Calculated properties

* NaTaF<sub>6</sub> (No. 132): mBEEF cell volume per atom 14 Å3/atom
* CuAlW2O8 (C2/c): PET-MAD-S 1.6 (machine-learned potential) cell volume per atom 10 Å3/atom
* Ba<sub>2</sub>Bi<sub>2</sub>O<sub>2</sub>S<sub>3</sub> (No. 12), ε<sub>biax</sub> = -1.5% in the (100) plane: r²SCAN cell volume per atom 25 Å3/atom
* ordered Sc<sub>0.25</sub>In<sub>0.25</sub>Al<sub>0.5</sub>N (No. 160): GAM cell volume per atom 10 Å3/atom
* GdNiO<sub>3</sub> (No. 167): r²SCAN (remark: doubtful: the cells may be in different spin or electronic states, so their differences needn't come from the stated change) cell volume per atom 11 Å3/atom
* HBiS<sub>2</sub> (No. 12): rVV10 cell volume per atom 24 Å3/atom
* LuInSe<sub>2</sub> (No. 160), ε<sub>biax</sub> = +1% in the (0001) plane: r²SCAN cell volume per atom 28 Å3/atom
* BBr<sub>3</sub> (No. 176), at p = 4 GPa: r²SCAN+D3(BJ) cell volume per atom 24 Å3/atom [experimental value: BBr3 (P63/m) at ambient pressure: volume 30.65 Å³/atom (diffraction)]
* CdZn<sub>5</sub>Se<sub>6</sub> (No. 156): r²SCAN cell volume per atom 24 Å3/atom
* GaAlSeS (P3m1), -1% biaxial strain in the (0001) plane: r²SCAN+rVV10 cell volume per atom 23 Å3/atom
* Zr4RuCu (Cmmm): r²SCAN+rVV10 cell volume per atom 19 Å3/atom
* ordered CdS<sub>0.8</sub>Se<sub>0.2</sub> (No. 160): PET-OMat-S (machine-learned potential) cell volume per atom 27 Å3/atom
* GeSi3 (Pmma): SevenNet-l3i5 (machine-learned potential) cell volume per atom 21 Å3/atom
* ordered Ba<sub>0.5</sub>Sr<sub>0.5</sub>Mg<sub>2</sub>Ag<sub>3</sub> (No. 191): PET-OMAD-S (machine-learned potential) cell volume per atom 23 Å3/atom
* HfNbSe<sub>2</sub>Te<sub>2</sub> (No. 164): rVV10 cell volume per atom 27 Å3/atom
* Al<sub>3</sub>BP<sub>3</sub>Sb (No. 38): r²SCAN cell volume per atom 20 Å3/atom
* LaLuY<sub>2</sub>O<sub>6</sub> (No. 6): r²SCAN cell volume per atom 14 Å3/atom
* RbKZn2P2 (P-3m1): vdW-DF3-opt2 cell volume per atom 25 Å3/atom
* RuZn<sub>2</sub> (No. 123): LDA cell volume per atom 16 Å3/atom
* AlB4N5 (I-4m2), +2% uniaxial strain along [110]: GFN1-xTB (tight binding) cell volume per atom 7 Å3/atom
* AlGaSe<sub>5</sub> (No. 82), at p = 2 GPa: r²SCAN+D3(BJ)-ATM cell volume per atom 23 Å3/atom
* trigonal Ti<sub>2</sub>C (No. 166): LAK cell volume per atom 14 Å3/atom
* SrMgAg (No. 129): HSE cell volume per atom 29 Å3/atom
* ScAg<sub>2</sub>Sb (No. 123): OFR2 cell volume per atom 20 Å3/atom